Calculated properties

Task: estimate the r2SCAN result for Ru2Cu3 (I4/mmm).
Answer: volume per atom 12.5 A^3/atom

Task: estimate the r2SCAN result for ZnScN (P4/nmm).
Answer: volume per atom 12.4 A^3/atom

Task: estimate the r2SCAN+U result for CoRuBO5 (C2/c).
Answer: volume per atom 9.6 A^3/atom

Q: What does r2SCAN give for Cu2SiO3 (Cmcm)?
A: The volume per atom is 14.0 A^3/atom.

Task: estimate the r2SCAN result for spinel cadmium chromium sulfide (Fd-3m).
Answer: volume per atom 19.4 A^3/atom
Experimentally, it has a volume of 19.05 Å³/atom (diffraction).

Task: estimate the r2SCAN+rVV10 result for VCu2Bi (Pm).
Answer: volume per atom 17.0 A^3/atom

Q: What does r2SCAN give for Ta2Mn3Cu (P63/mmc)?
A: The volume per atom is 14.2 A^3/atom.

Q: What does r2SCAN+rVV10 give for CmPS3 (P21/c)?
A: The volume per atom is 22.3 A^3/atom.

Q: What does r2SCAN+rVV10 give for Zn3O2Te (Cmc21)?
A: The volume per atom is 15.7 A^3/atom.

Q: What does r2SCAN give for hexagonal molybdenum phosphide?
A: The volume per atom is 14.4 A^3/atom.
Experiment gives it a volume of 14.35 Å³/atom (diffraction).

Q: What does r2SCAN give for MgSc2NbO5N (P1)?
A: The volume per atom is 11.5 A^3/atom.

Q: What does r2SCAN+rVV10 give for KNbMoO6 (P41)?
A: The volume per atom is 15.7 A^3/atom.

Q: What does r2SCAN give for CrGa4Ge (P2221)?
A: The volume per atom is 18.7 A^3/atom.

Task: estimate the r2SCAN+rVV10 result for ScCoNi3As4 (P63/mmc).
Answer: volume per atom 15.1 A^3/atom

Q: What does r2SCAN+rVV10 give for Li2C2O4·10H2O (C2/m)?
A: The volume per atom is 8.2 A^3/atom.

Task: estimate the r2SCAN result for La2CdIn (Fm-3m).
Answer: volume per atom 30.9 A^3/atom

Task: estimate the r2SCAN result for La2Mg3N4 (P21/m).
Answer: volume per atom 15.3 A^3/atom

Q: What does r2SCAN+rVV10 give for ScAlNb2Te6 (P1)?
A: The volume per atom is 28.4 A^3/atom.

Q: What does r2SCAN+U+rVV10 give for CrSn2O6 (P21212)?
A: The volume per atom is 11.1 A^3/atom.

Task: estimate the r2SCAN result for Ca2NiAg (Imma).
Answer: volume per atom 24.3 A^3/atom

Task: estimate the r2SCAN result for GaRuNbO6 (Pnc2).
Answer: volume per atom 10.7 A^3/atom

Task: estimate the r2SCAN result for CaPd3 (P63/mmc).
Answer: volume per atom 17.3 A^3/atom

Q: What does r2SCAN give for magnesium dimolybdate (MgMo2O7) (P21/c)?
A: The volume per atom is 15.8 A^3/atom.
Measurements on MgMo2O7 (P21/c) find a volume of 15.68 Å³/atom (diffraction).

Task: estimate the r2SCAN result for SrNiC (C2/m).
Answer: volume per atom 18.2 A^3/atom

Q: What does r2SCAN give for CdBeO2 (P4/nmm)?
A: The volume per atom is 11.1 A^3/atom.

Task: estimate the r2SCAN result for Na2TiO3 (Pca21).
Answer: volume per atom 15.5 A^3/atom

Task: estimate the r2SCAN+rVV10 result for FeRh3Bi8 (Cm).
Answer: volume per atom 24.5 A^3/atom

Task: estimate the r2SCAN+rVV10 result for AgPO2F2 (Pnma) (no spin).
Answer: volume per atom 13.2 A^3/atom

Q: What does r2SCAN give for W4Fe2Ge (I4/mmm)?
A: The volume per atom is 14.6 A^3/atom.

Q: What does HSE06 give for BaBiPdNbO6 (R3)?
A: The volume per atom is 14.4 A^3/atom.

Q: What does r2SCAN give for CaIr2O5 (Pnma)?
A: The volume per atom is 11.0 A^3/atom.

Task: estimate the r2SCAN result for Nb2ReCoB3 (Cmcm).
Answer: volume per atom 10.6 A^3/atom